Experimentally, Rh2O3 (R-3c) has a = 5.108, c = 13.87 Å (corundum, low-temperature modification). r2SCAN predicts that Rh2O3 (R-3c) has a lattice constant a of 5.138 Å and a lattice constant c of 13.890 Å. Experiment gives RbBO2 (R-3c) a = 13.21, c = 7.78 Å. r2SCAN+rVV10 gives RbBO2 (R-3c) a lattice constant a of 13.150 Å and a lattice constant c of 7.518 Å. When Hf (P63/mmc) is measured, a = 3.195, c = 5.055 Å (hcp). PBEsol predicts that hcp Hf (P63/mmc) has a lattice constant a of 3.159 Å and a lattice constant c of 4.998 Å. In experiments on MnAs (P63/mmc), a = 3.724, c = 5.706 Å (α, NiAs type). optB86b-vdW gives hexagonal MnAs a lattice constant a of 3.611 Å and a lattice constant c of 5.468 Å. As measured, SmScO3 (Pnma) has a = 5.759, b = 7.963, c = 5.528 Å (orthorhombic perovskite, Pnma setting, powder X-ray diffraction, on the paper's own axes). r2SCANh predicts that orthorhombic perovskite SmScO3 has a lattice constant a of 5.762 Å, a lattice constant b of 7.953 Å and a lattice constant c of 5.506 Å. As measured, CuGaTe2 (I-42d) has a = 6.012 Å (chalcopyrite, 298 K). SCAN predicts that chalcopyrite CuGaTe2 has a lattice constant a of 5.999 Å and a lattice constant c of 11.968 Å. When ScNi2 (Fd-3m) is measured, a = 6.906 Å (diffraction). PBE+D3 gives ScNi2 (Fd-3m) a lattice constant a of 6.824 Å. Experiment gives BaS (Fm-3m) a = 6.388 Å (NaCl type, 294 K). PBE gives rock-salt BaS (Fm-3m) a lattice constant a of 6.429 Å. As measured, FeB (Pnma) has a = 5.493 Å (polycrystal, XRD, on the paper's own axes). PBEsol predicts that beta-FeB (Pnma) has a lattice constant a of 5.314 Å, a lattice constant b of 2.936 Å and a lattice constant c of 3.953 Å. In experiments on CuSO4 (Pnma), a = 8.39, b = 6.69, c = 4.83 Å (diffraction, on the paper's own axes). PBE+D3 predicts that chalcocyanite (CuSO4) has a lattice constant a of 8.429 Å, a lattice constant b of 6.710 Å and a lattice constant c of 4.939 Å. Measurements on CdSO4 (Pmn21) find a = 6.558, b = 4.698, c = 4.719 Å (diffraction, on the paper's own axes). r2SCAN+rVV10 gives α-CdSO4 a lattice constant a of 6.578 Å, a lattice constant b of 4.659 Å and a lattice constant c of 4.690 Å. Experiment gives GeS (Pnma) a = 10.481, b = 3.646, c = 4.299 Å (diffraction, on the paper's own axes). r2SCANh gives alpha-GeS a lattice constant a of 10.894 Å, a lattice constant b of 3.575 Å and a lattice constant c of 4.556 Å.